| Formula | Symmetry | Case | Method | Result | experiment |
|---|---|---|---|---|---|
| ordered W0.5Mo0.5S0.5Se1.5 | #156 | - | PBE+D3(BJ) | a-axis length 3.247 Å; c-axis lattice parameter 12.59 Å | - |
| MgIn2S4 | #141 | Si_In, 1 in 8 | PET-OMat-S+D3(BJ) (machine-learned potential) | substitutional energy 1.14 eV | - |
| 4H-SnS2 | - | two-dimensional (2D) nanosheet, 3 layers | PBE+D3 | computed electronic band gap 1.34 eV | bulk SnS2 (4-layer polytype, P63mc): band gap 2.22 eV (optical absorption) |
| willemite-II Si3N4 | #220 | C_N, 1 in 16 | SevenNet-l3i5 (machine-learned potential) | substitutional energy 3.17 eV | - |